{"compound": "rhombohedral CsTi2Se4", "space_group": "R-3m, No. 166", "method": "GGA-PBE", "formation energy per atom [eV atom⁻¹]": -1.25}
{"compound": "cubic (3C) carbon 10 microns thick at a doping level of 1 x 10^16 cm^-3", "method": "Quantum ESPRESSO (PBE)", "breakdown voltage VB [V]": 1340, "electron drift velocity vn at electrical breakdown [10⁷ cm/s]": 1.68, "Eth for impact ionization by holes [eV]": 6.30}
{"compound": "TlHf3S6", "space_group": "P-62m", "method": "r²SCAN", "magnetic moment [μB per atom]": 0.00}
{"compound": "fourfold vacancy beside Sn and Sc in polar HfO2 at Δμ(O) = −3 eV", "method": "Our DFT code (r2SCAN, Freysoldt)", "energy depth of the first captured electron [eV]": 2.42, "lattice relaxation energy for the first electron [eV]": 1.41, "optical trap depth of the first electron [eV]": 3.83, "binding energy [eV]": 0.862}
{"compound": "tetragonal LaNi2Si2", "space_group": "I4/mmm, No. 139", "system": "(101)-oriented surface, no spin", "method": "r²SCAN", "work function [eV]": 4.56}
{"compound": "GaSb doped to 10^18 cm⁻³ with zinc and grown at 700 °C with the anion chemical potential a fraction 0.45 of the way from the anion-poor to the anion-rich limit", "method": "VASP (PBEsol with hybrid band edges)", "remark": "in holes, at the solubility limit", "log10 doping limit (cm⁻³)": 20.31}
{"compound": "orthorhombic BOCl", "space_group": "Pca21, No. 29", "method": "r2SCAN+D4", "calculated minimum direct energy gap [eV]": 6.78}
{"compound": "layer of silicon 19 nm thick, doped with 4×10²⁰ cm⁻³ phosphorus on a substrate with 1×10¹⁸ cm⁻³ boron and held at 1250 °C for 0.02 s with the interstitial concentration scaled by a factor of 0.4", "method": "Our DFT code (PBEsol)", "R_□ [Ω/sq]": 228, "activated dopant concentration at the surface [10¹⁹ cm⁻³]": 34.5}
{"compound": "La2ThGe2", "space_group": "P4/mbm", "system": "(110) surface", "method": "r²SCAN", "work function [eV]": 2.99}
{"compound": "La3BiO4I4", "space_group": "Pmm2", "method": "r²SCAN", "magnetic moment [μB per atom]": 0.00}
{"compound": "TiNb4Sn2Si", "space_group": "I4/mcm", "method": "r²SCAN", "formation energy per atom [eV atom⁻¹]": -0.45}
{"compound": "DyHfGa6", "space_group": "Fm-3m", "method": "r²SCAN", "remark": "4f moments left out", "magnetic moment [μB per atom]": 0.00}
{"compound": "tetragonal Ba4BiAs", "space_group": "P4/nmm, No. 129", "system": "(101)-oriented surface", "method": "GGA-PBE", "work function [eV]": 2.11}
{"compound": "hexagonal GdPdZn", "space_group": "P-62m, No. 189", "method": "r²SCAN", "calculated band gap [eV]": 0.00}
{"compound": "trigonal CaMgBe4As4", "space_group": "P-3m1, No. 164", "method": "r2SCAN+rVV10", "magnetic moment [μB per atom]": 0.00}
{"compound": "1.5-micron-thick Al3InAs4 with 2E15/cm³ doping", "method": "VASP (mBJ)", "remark": "an upper limit", "log10 of the tunneling current density at breakdown [A/cm²]": -20}
{"compound": "MoSe2 grown in a hydrogen ambient (10^−4 bar, 1100 °C, anion share 0.88) with Nb at a doping level of 10^20.7 cm⁻³ and given a post-growth anneal at 675 °C", "method": "Our DFT code (r2SCAN)", "remark": "an upper limit", "log10(compensating charge concentration [cm^-3])": 12}
{"compound": "LaAlSi2", "space_group": "P-3m1", "system": "(10-12) surface", "method": "r²SCAN", "work function [eV]": 3.48}
{"compound": "monoclinic LaThB2C2", "space_group": "C2/m, No. 12", "system": "(11-2)-oriented surface", "method": "r²SCAN", "work function [eV]": 2.61}
{"compound": "orthorhombic TaPtGe", "space_group": "Pnma, No. 62", "method": "r²SCAN", "formation energy per atom [eV atom⁻¹]": -0.44}
{"compound": "EuGaSiH", "space_group": "P3m1", "method": "r²SCAN", "volume [Å³ per atom]": 17.4}
{"compound": "orthorhombic CsLaCdS3", "space_group": "Cmcm, No. 63", "method": "r2SCAN+rVV10", "theoretical density [g/cm^3]": 4.36, "energy relative to the most stable decomposition products [meV per atom]": 6, "E_coh [eV atom⁻¹]": 4.32}
{"compound": "tetragonal SrYScO4", "space_group": "P4122, No. 91", "method": "r²SCAN", "volume [Å³ per atom]": 15.4}
{"compound": "Si: silicon with 3 N added, in charge state −1, structure e32ec5", "method": "Our DFT code (PBEsol)", "E − E_initial [eV]": -4.64}
{"compound": "monoclinic TaVO5", "space_group": "C2/c, No. 15", "method": "r2SCAN+rVV10", "formation energy per atom [eV atom⁻¹]": -2.82}
{"compound": "Cu Σ5(210) with B and Zr", "method": "VASP (PBEsol)", "work of separation W_sep [J m⁻²]": 3.63, "solute segregation energy [eV per solute]": -1.76, "excess volume per GB area ΔV/A [angstrom]": 0.990}
{"compound": "beryllium-doped AlAs containing 40 mol% GaAs, with a dopant concentration of 10^19.45 cm⁻³, after growth in 10^−1 bar of hydrogen at 900 °C and anion share 0.66 followed by annealing at 450 °C", "method": "Our DFT code (r2SCAN)", "log10 hole carrier concentration (cm-3)": 19.45, "supersaturation in energy terms [eV]": -0.451}
{"compound": "hexagonal BaAgAs", "space_group": "P63/mmc, No. 194", "system": "(10-12)-oriented surface", "method": "r²SCAN", "E_surf [J m⁻²]": 0.64}
{"compound": "ZrCu2Cd", "space_group": "Fm-3m", "system": "(111) surface", "method": "GGA-PBE", "work function [eV]": 4.31}
{"compound": "AlSi3C4", "space_group": "P-43m", "method": "r²SCAN", "theoretical density [g/cm^3]": 3.07, "E_coh [eV atom⁻¹]": 6.08, "density of states at the Fermi energy [per eV per atom]": 0.51}
{"compound": "orthorhombic GeS", "space_group": "Pnma, No. 62", "system": "(100)-oriented surface", "method": "DD-RSH-CAM, with the vacuum from r2SCAN+rVV10", "DD-RSH-CAM ionization potential [eV]": 5.04, "electron affinity (EA) from the DD-RSH-CAM hybrid functional [eV]": 3.50, "experimental value": "GeS (Pnma): electron affinity 4.11 eV (photoemission ionisation energy minus band gap); GeS (orthorhombic (GeS-type, Pnma)): ionisation energy 5.7 eV (photoemission)"}
{"compound": "triclinic Hg4Se3S5O28", "space_group": "P1, No. 1", "method": "HSE06+D3", "formation energy per atom [eV atom⁻¹]": -0.86}